Simulation summary

Crystal & Space group & Functional & Electronic permittivity & experiment \\
\hline
TlTiO(PO4) & Pna21 & DFT (LDA) & 4.65 & - \\
BiNbO₄ & Pnna, No. 52 & DFT (r2SCAN) & 5.52 & - \\
BaZnP₂O₇ & P1̄, No. 2 & r2SCAN+D3 & 2.87 & - \\
cadmoselite (CdSe) & - & RPBE & 7.44 & electronic permittivity 6.2 \\
cubic perovskite KMgF₃ & - & hybrid DFT (HSE06) & 1.98 & electronic permittivity 1.85 (single crystal, infrared reflectivity at room temperature) \\
KVO₃ & Pbcm, No. 57 & PBE0 & 2.88 & - \\
beta-GaS & P63/mmc & DFT (LDA) & 6.78 & electronic permittivity 5.3 (hexagonal, along c) \\
Ca2AlNbO6 & P21/c & DFT (PBE) & 4.59 & - \\